Computed values

Task: estimate the r²SCAN result for the (11-20) CaHSBr surface in No. 186 (6.5 Å film).
Answer: ionization energy 6.14 eV

Q: What does HSE06 give for the neutral V_Sr defect in SrAsH in No. 11 (48-atom cell)?
A: The calculated largest energy gap near the Fermi level is 1.366 eV and the calculated energy separation between the highest filled and lowest empty states is 0.000 eV.

Q: What does HSE06 give for TlGeI3 in No. 62?
A: The calculated largest energy gap near the Fermi level is 2.630 eV and the calculated energy separation between the highest filled and lowest empty states is 2.630 eV.

Task: estimate the LDA result for the neutral V_Se defect (site 4 of 5) in SnGe7Se7Te in No. 25 (32-atom cell, from the pure elements) (remark: doubtful: it includes the strain energy of another functional's geometry).
Answer: defect formation energy 2.35 eV

Task: estimate the r²SCAN result for the neutral V_Pt defect (site 1 of 4) in calcium hafnium platinum phosphide (Ca2HfPt7P3) in No. 119 (26-atom cell).
Answer: average outward movement of the atoms coordinating the defect site -0.009 angstrom and maximum change in position of a host atom 0.100 angstrom

Task: estimate the PBEsol result for Co substituting for Ga in CaGaAlS4 in C2/c (1 in 6).
Answer: total spin magnetic moment of the cell 4 μ_B and maximum local spin moment 2.332 μ_B

Task: estimate the GW (G0W0@r2SCAN) result for the (001) trirutile MgBi2O6 surface (14.7 Å film).
Answer: calculated energy gap 1.93 eV
As measured, MgBi2O6 (P42/mnm) has an optical gap of 1.8 eV (at an unstated temperature, on a degenerate n-type polycrystal).

Q: What does BLYP give for the (110) surface of RuH in Fm-3m (9.8 Å film)?
A: The electronic density of states near the Fermi level (within about 0.2 eV) is 0.791 states/eV per atom.

Task: estimate the LDA result for Y4ScAg5 intermetallic in No. 123 (remark: doubtful: it includes the strain energy of another functional's geometry).
Answer: formation enthalpy -0.37 eV/atom

Q: What does HSE06 give for the (11-20) facet of barium molybdenum fluoride (BaMoF6) in No. 166 (3.7 Å film)?
A: The electron affinity (EA) is 4.14 eV.

Q: What does rev-vdW-DF2 give for niobium selenide (NbSe3) in No. 11?
A: The formation enthalpy is -0.68 eV/atom.

Q: What does HISS give for Al2PAs in No. 156?
A: The calculated largest energy gap near the Fermi level is 2.639 eV and the calculated energy separation between the highest filled and lowest empty states is 2.639 eV.

Task: estimate the PBEsol result for MgZn3SSe3 in No. 8.
Answer: atomic volume 22.4 A^3/atom

Task: estimate the PBEsol result for a (110)-cut slab of hafnium titanium selenide (HfTi2Se) (about 10 Å thick (on the ordered crystal's own axes), with V for the outermost Ti).
Answer: electronic density of states near the Fermi level (within about 0.2 eV) 0.974 states/eV per atom, DOS spin polarization near E_F 8.25 % and maximum local spin moment 1.258 μ_B

Task: estimate the DD-r2SCANH result for Mg15PTe16 in No. 160.
Answer: calculated largest energy gap near the Fermi level 1.877 eV, calculated energy separation between the highest filled and lowest empty states 1.877 eV and maximum local spin moment 0.299 μ_B

Q: What does r²SCAN give for the Fe_Al defect in orthorhombic AgAlO2 (1 in 8)?
A: The calculated largest energy gap near the Fermi level is 1.169 eV and the calculated energy separation between the highest filled and lowest empty states is 1.169 eV.
When undoped AgAlO2 (Pna21) is measured, the band gap is 2.83 eV.

Q: What does PBEsol give for the (100) facet of rubidium lithium zinc oxide (RbLiZnO2) in No. 119 (3.5 Å film)?
A: The calculated minimum direct band gap is 2.044 eV.

Q: What does r2SCAN+SOC give for calcium platinum silicide (CaPtSi) in No. 198?
A: The electronic density of states near the Fermi level (within about 0.4 eV) is 0.246 states/eV per atom.

Q: What does PBEsol give for the Ga_Bi defect in Bi2O2Te in No. 139 (1 in 10)?
A: The unit-cell parameter a is 3.950 angstrom, the c-axis length is 12.62 angstrom, the average bond length at the dopant site (4 nearest neighbors) is 1.912 angstrom and the ΔV/V (per-atom volumes) is -0.901 %.

Task: estimate the PBEsol result for WSiO4 in No. 119.
Answer: atomic volume 10.7 A^3/atom

Q: What does r²SCAN give for the Ta_Zr defect in Zr2TiIr2In3 intermetallic in No. 38 (1 in 6) (remark: doubtful)?
A: The energy of substitution is 1.32 eV.

Task: estimate the PBEsol result for Ni substituting for In (site 1 of 2) in bixbyite In2O3 in Ia-3 (1 in 16) (remark: doubtful).
Answer: calculated largest energy gap near the Fermi level 0.663 eV
Experiment gives undoped In2O3 (bixbyite, Ia-3) a band gap of 2.9 eV.

Task: estimate the PBEsol result for scandium cobalt silicide (Sc2CoSi2) in No. 12.
Answer: electronic density of states near the Fermi level (within about 0.2 eV) 0.714 states/eV per atom

Task: estimate the BEEF-vdW result for the (100) facet of Pd3Cu7 intermetallic in No. 12 (19.3 Å film).
Answer: electronic density of states near the Fermi level (within about 0.2 eV) 0.291 states/eV per atom

Task: estimate the r²SCAN result for the In_Ge defect (site 7 of 9) in Sn4Ge9Si3 in No. 1 (1 in 18) (remark: doubtful).
Answer: energy of substitution 0.50 eV

Task: estimate the PET-OMat-S (machine-learned potential) result for the neutral V_Se defect (site 1 of 2) in W3MoSe2Te6 in No. 156 (36-atom cell, from the pure elements) (remark: doubtful: it includes the strain energy of another functional's geometry).
Answer: defect formation energy 3.41 eV

Q: What does WC give for AgNCO in No. 148?
A: The calculated largest energy gap near the Fermi level is 2.903 eV and the calculated energy separation between the highest filled and lowest empty states is 2.903 eV.

Q: What does AM05 give for the (11-20) surface of Ni3AuInBi in P3m1 (8.8 Å film)?
A: The work function is 4.20 eV.

Q: What does MACE-MPA-0 (machine-learned potential) give for the neutral Al_i defect in Pt2NiAl3 intermetallic in No. 160 (24-atom cell, from the pure elements)?
A: The defect formation energy is -2.64 eV.

Task: estimate the HSE06+D3(BJ) result for the As_S defect (site 4 of 4) in Hf2SnS4Se2 in No. 156 (1 in 16) (remark: doubtful: a missing or small moment may come from starting with too little spin, or none).
Answer: calculated largest energy gap near the Fermi level 0.729 eV, calculated energy separation between the highest filled and lowest empty states 0.000 eV, total spin magnetic moment of the cell 0.000 μ_B and maximum local spin moment 0.000 μ_B

Q: What does HSE06 give for Ag substituting for Sn in A15 Nb3Sn in Pm-3n (1 in 8)?
A: The electronic density of states near the Fermi level (within about 0.4 eV) is 0.902 states/eV per atom.

Q: What does HSE06 give for the neutral In_Pt defect in Rh2PtIn intermetallic in No. 139 (32-atom cell, from the pure elements) (remark: doubtful: it includes the strain energy of another functional's geometry)?
A: The defect formation energy is -1.20 eV.